DFT results

Experiment gives KBiSe2 (alloy, Fm-3m) a band gap of 0.84 eV (diffuse reflectance). According to G0W0@r²SCAN, β-KBiSe<sub>2</sub> (after r2SCAN+rVV10 structural relaxation) has a calculated least direct gap of 2.36 eV.
When ZrSiO4 (I41/amd) is measured, the volume is 10.95 Å³/atom (diffraction). According to r²SCANh, ZrSiO<sub>4</sub> [I4<sub>1</sub>/amd, tetragonal] has a volume of 10.9 Å³/atom.
When MnTiO3 (R-3) is measured, the formation enthalpy is -1355.6 kJ/mol, or -2.81 eV/atom (298 K). At the PBE level, pyrophanite (MnTiO3) [R-3] shows a formation energy of -2.40 eV/atom.
At the r²SCAN+rVV10 level, Mn<sub>7</sub>SiO<sub>12</sub> [I4<sub>1</sub>/acd, tetragonal] shows an elastic constant C33 of 321 GPa, an elastic constant C44 of 79.6 GPa and an elastic constant C66 of 50.2 GPa.
In the lab, CaO (Fm-3m) shows a highest zone-centre phonon of 295 cm⁻¹ (infrared dielectric response). At the r²SCAN0 level, rock-salt CaO [Fm-3m] (remark: without LO-TO splitting) shows a highest zone-center phonon frequency of 297 cm-1.
In experiments on Mo2C (Pbcn), the formation enthalpy is -52.3 kJ/mol (orthorhombic, 298 K). At the LDA level, Mo2C [Pbcn] shows a formation energy of -0.20 eV/atom.
Measurements on HoMnO3 (P63cm) find a volume of 12.43 Å³/atom (diffraction). According to MS2, HoMnO<sub>3</sub> [P6<sub>3</sub>cm, hexagonal] has a volume of 12.1 Å³/atom.
Experimentally, AlH3 (R-3c) has a = 4.449, c = 11.804 Å (powder). According to BLYP, alpha-AlH<sub>3</sub> has a lattice constant a of 4.767 Å and a lattice constant c of 11.848 Å.
In the lab, Ca (Fm-3m) shows a shear modulus of 7.85 GPa (0 K), a Young's modulus of 21 GPa (fcc), a Poisson's ratio of 0.31 (348 K), a C11 of 27 GPa and a C12 of 18.22 GPa (inelastic neutron scattering). At the rVV10 level, fcc Ca shows an isotropic shear modulus of 7.45 GPa, an isotropic Young's modulus of 19.7 GPa, an isotropic Poisson's ratio of 0.319, an elastic constant C11 of 23.2 GPa, an elastic constant C12 of 15.5 GPa and an elastic constant C13 of 15.5 GPa.
Measurements on Cu2ZnSnSe4 (I-42m) find a = 5.684, c = 11.353 Å (stannite, XRD). At the SCAN level, Cu<sub>2</sub>ZnSnSe<sub>4</sub> [I-42m, tetragonal] shows a lattice constant a of 5.678 Å and a lattice constant c of 11.384 Å.
When UN (Fm-3m) is measured, the ordered moment is 0.75 μB (for U). According to r²SCANh, rock-salt UN has a spin moment of U of 1.75 μB.
In experiments on CaMoO4 (I41/a), the C33 is 126 GPa (single crystal, 293 K), the C44 is 36.9 GPa (tetragonal 4/m, single crystal) and the C66 is 45.1 GPa (single crystal). According to r²SCANh, scheelite-type CaMoO<sub>4</sub> [I4<sub>1</sub>/a, tetragonal] has an elastic constant C33 of 134 GPa, an elastic constant C44 of 37.9 GPa and an elastic constant C66 of 47.6 GPa.
According to optB86b-vdW, Ru2VSi [Fm-3m] (remark: in its own antiferromagnetic order) has a net magnetic moment of 0.00 μB/atom.
At the optB86b-vdW level, Bi<sub>12</sub>GeO<sub>20</sub> [I23, cubic] shows a formation energy of -1.40 eV/atom.
As measured, Cs2CrO4 (Pnma) has a = 8.363, b = 6.226, c = 11.135 Å (diffraction, on the paper's own axes). According to rev-vdW-DF2, Cs<sub>2</sub>CrO<sub>4</sub> [Pnma, orthorhombic] has a lattice constant a of 8.398 Å, a lattice constant b of 6.275 Å and a lattice constant c of 11.162 Å.
According to PBE+D3, FeSO<sub>4</sub> [Pnma, orthorhombic] (remark: D3 may have made this false; in its own antiferromagnetic order) has a net magnetic moment of 0.00 μB/atom.
As measured, Sc (P63/mmc) has a C33 of 107 GPa (295 K, measured values compiled by Hearmon), a C44 of 27.7 GPa (single crystal) and a C66 of 29.8 GPa (hcp, 300 K). At the optB88-vdW level, hcp Sc shows an elastic constant C33 of 104 GPa, an elastic constant C44 of 30.9 GPa and an elastic constant C66 of 32.6 GPa.
According to vdW-DF-cx, Ti4Ni2O [Fd-3m] has a formation energy of -1.14 eV/atom.
At the revPBE level, EuCdGeS<sub>4</sub> [Ama2, orthorhombic] shows a volume of 25.6 Å³/atom.
When LaB6 (Pm-3m) is measured, the volume is 10.26 Å³/atom (diffraction). At the BEEF-vdW level, LaB6 [Pm-3m] shows a volume of 10.3 Å³/atom.
According to LDA, rock-salt YbS [Fm-3m] has an isotropic shear modulus of 62.6 GPa, an isotropic Young's modulus of 149 GPa, an isotropic Poisson's ratio of 0.191, an elastic constant C11 of 221 GPa, an elastic constant C12 of 10.3 GPa and an elastic constant C13 of 10.3 GPa.
Experimentally, CsBr (Pm-3m) has a highest zone-centre phonon of 76.39 cm⁻¹ (measured phonon dispersion). According to RPBE, B2 CsBr (remark: without LO-TO splitting) has a highest zone-center phonon frequency of 37 cm-1.
Experimentally, Hg3Se2Br2 (C2/m) has a band gap of 2.22 eV (direct). At the G0W0@r²SCAN level, Hg<sub>3</sub>Se<sub>2</sub>Br<sub>2</sub> [C2/m, monoclinic] (after r2SCAN+rVV10 structural relaxation) shows a calculated least direct gap of 2.83 eV.
As measured, GdRh2 (Fd-3m) has a = 7.525 Å (MgCu2 type). According to RPBE, cubic Laves phase GdRh<sub>2</sub> has a lattice constant a of 7.634 Å.